When tetragonal Sr2Pd4Sb3P in P-4m2, tetragonal is calculated with DFT (r2SCAN), the ρ × λ (worst axis) is 52.1 ×10⁻¹⁶ Ω m². We ran r2SCAN+rVV10 on hexagonal La6NiAs2 in P-62m, hexagonal and found that its mean atoms-in-molecules (AIM) charge on La is 0.87 e, its mean atoms-in-molecules (AIM) charge on Ni is -1.63 e and its mean atoms-in-molecules (AIM) charge on As is -1.78 e. We ran r2SCAN+rVV10 on monoclinic Tl3USe4 in P2/c, monoclinic and found that its volume is 30.7 Å³/atom. When hexagonal AcAg2Zn3 in P6/mmm, hexagonal is calculated with DFT (r2SCAN), the Ac 6d partial density of states at the Fermi level per eV per Ac atom is 1.21, the Ac 5f partial density of states at the Fermi level per eV per Ac atom is 0.20, the Ag 4d partial density of states at the Fermi level per eV per Ag atom is 0.051 and the Zn 3d partial density of states at the Fermi level per eV per Zn atom is 0.008. We ran DFT (r2SCAN) on Ni2RuGa3 in P4/mmm and found that its EFG Vzz (Ni) is -1.88 ×10²¹ V/m², its EFG asymmetry parameter η at the Ni site is 0.00, its absolute value of the nuclear quadrupole coupling constant of nickel is 7.36 MHz, its maximum nickel nuclear quadrupole resonance (NQR) frequency is 3.68 MHz, its EFG Vzz (Ru) is 2.74 ×10²¹ V/m² and its EFG asymmetry parameter η at the Ru site is 0.00. We ran DFT (r2SCAN) on rhombohedral La4Zn3In in R-3m, rhombohedral and found that its distance between the nearest lanthanum and zinc atoms is 3.18 Å and its distance between the nearest lanthanum and indium atoms is 3.34 Å. When hexagonal Hf6CrBi2 in P-62m, hexagonal is calculated with DFT (r2SCAN) (remark: metallic, and in good metals electrons carry most of the heat), the ratio of bulk to shear moduli (K/G) is 2.07, the P-wave velocity VP is 3.68 km s⁻¹, the transverse speed of sound is 1.99 km s⁻¹, the Debye velocity is 2.22 km s⁻¹, the Debye temperature is 237 K and the theoretical minimum κL is 0.54 W/(m K). When triclinic C14H14O2S2 in P-1, triclinic is calculated with r2SCAN+rVV10, the average atomic basin volume of carbon from Bader analysis is 9.8 Å3, the average atomic basin volume of hydrogen from Bader analysis is 6.6 Å3, the average atomic basin volume of oxygen from Bader analysis is 14.3 Å3 and the average atomic basin volume of sulfur from Bader analysis is 25.7 Å3. We ran r2SCAN+rVV10 on triclinic C30H40S2 in P-1, triclinic and found that its volume is 8.4 Å³/atom. As measured, it has a volume of 9.24 Å³/atom (293 K, diffraction). We ran DFT (r2SCAN) on tetragonal Ta5Nb4Mo in P4/mmm, tetragonal and found that its unscreened plasma frequency is 7.52 eV, its root-mean-square Fermi velocity is 5.61 ×10⁵ m/s, its ρ0λ product is 5.23 ×10⁻¹⁶ Ω m², its minimum plasma frequency is 6.22 eV, its maximum plasma energy ħω_p is 8.09 eV and its ρ × λ (best axis) is 4.45 ×10⁻¹⁶ Ω m². We ran r2SCAN+rVV10 on monoclinic NaYSn2Cl8 in P2/m, monoclinic and found that its mean atoms-in-molecules (AIM) charge on Na is 0.89 e, its mean atoms-in-molecules (AIM) charge on Y is 2.19 e, its mean atoms-in-molecules (AIM) charge on Sn is 1.37 e and its mean atoms-in-molecules (AIM) charge on Cl is -0.73 e. We ran DFT (r2SCAN) on tetragonal VCr3Rh4 in I4/mmm, tetragonal and found that its elastic modulus c11 is 260 GPa, its elastic modulus c12 is 140 GPa, its elastic modulus c13 is 162 GPa, its elastic modulus c33 is 288 GPa, its elastic modulus c44 is 136 GPa and its elastic modulus c66 is 138 GPa.